Simulation summary

Experiment gives TiC (Fm-3m) a shear modulus of 186 GPa (single crystal, 298 K, carbon-deficient, C/Ti 0.91), a Young's modulus of 460 GPa (cubic), a C11 of 515 GPa, a C12 of 113 GPa and a C44 of 175 GPa (cubic, single crystal, 298 K). At the PBE level, rock-salt TiC (space group Fm-3m) shows a density of electronic states g(E) within roughly 0.2 eV on either side of the Fermi level of 0.149 states/eV per atom, an isotropic shear modulus μ (Hill approximation) of 181.9 GPa, a Young's modulus (Voigt–Reuss–Hill average) of 439.7 GPa, a second-order elastic constant C11 of 520.2 GPa, a second-order elastic constant C12 of 117.5 GPa and a second-order elastic constant C44 of 169.9 GPa. According to PBEsol, PtNi3Ge2Si2 (space group Pm) (-1.5% biaxial strain in the (001) plane, other dimensions held) has a density of electronic states g(E) within roughly 0.2 eV on either side of the Fermi level of 0.334 states/eV per atom. In the lab, PbTiO3 (P4mm) at ambient pressure shows a volume of 12.66 Å³/atom (90 K, diffraction). At the CHGNet 0.3.0 (machine-learned potential) level, cubic lead titanate (at 8 GPa) shows a volume of 12.0 Å³/atom. According to PBEsol, ZrGeO4 (space group C2/m) has an isotropic shear modulus μ (Hill approximation) of 28.95 GPa, a Young's modulus (Voigt–Reuss–Hill average) of 81.30 GPa, a polycrystalline Poisson's ratio ν (Hill average) of 0.404, a vL (polycrystal) of 6.078 km/s and a polycrystalline transverse sound velocity of 2.438 km/s. According to PBE, Na2NCl (space group P-6m2) has a theoretical density of 2.021 g cm⁻³, a mean nearest-neighbor separation of 2.387 Å, a length of lattice vector a of 3.943 Å, a c of 11.65 Å and an average Na-site bond length (6 nearest neighbors) of 2.735 Å. According to AM05, InN (indium nitride) (-4.5% biaxial strain in the (10-10) plane, other dimensions held) has an E(ε) − E(0) of 59.81 meV/atom and a mean in-plane normal stress in the tension-positive convention of -14.64 GPa. According to LDA, ordered AlAs0.5P0.5 (space group P-4m2) (-1.5% uniaxial strain along [001]) (remark: doubtful) has a static dielectric constant ε0 of 11.0. In the lab, HfO2 (phase not stated) shows a smallest direct gap of 5.9 eV. At the SCAN level, cubic hafnium oxide shows a calculated smallest direct gap of 4.235 eV. At the PBEsol level, SnZnSSe (space group R3m) (remark: doubtful) shows a static dielectric constant ε0 of 16.4. According to PBEsol, MnAu2Al (space group Fm-3m) has a density of electronic states g(E) within roughly 0.2 eV on either side of the Fermi level of 0.390 states/eV per atom, an average Fermi velocity of 8.012 10⁵ m/s, a spin polarization near the Fermi level of -24.19 % and a highest spin magnetic moment among all atomic sites of 3.605 Bohr magnetons. According to PBE, Hf2N2S (space group Immm) has a calculated smallest direct gap of 2.194 eV. According to LDA, a free-standing 2D crystal of InCl3 (indium(III) chloride) has an electron affinity (EA) of 4.45 eV. At the r2SCAN level, a free-standing 2D crystal of VS2 (vanadium disulfide) (+3% uniaxial strain in its plane, at right angles to a shortest lattice vector, other dimensions held) (remark: without LO-TO splitting) shows a highest-frequency Γ mode without LO–TO splitting of 429 cm-1. In experiments on BN (F-43m), the volume is 5.91 Å³/atom (diffraction). According to LDA, BN (boron nitride) (space group P-6m2) has a volume of 8.7 Å³/atom. According to r2SCAN, monoclinic barium bismuthate (space group C2/m) (+3.38% shear strain between [100] and [010]) (remark: doubtful) has a minimum first-shell distance around Ba of 2.709 Å. According to PBE, CdHgZn2Te4 (space group Cm) (+3% uniaxial strain along [010]) has an E(ε) − E(0) of 3.727 meV/atom and an applied uniaxial stress (σ > 0 for tension) of 1.234 GPa.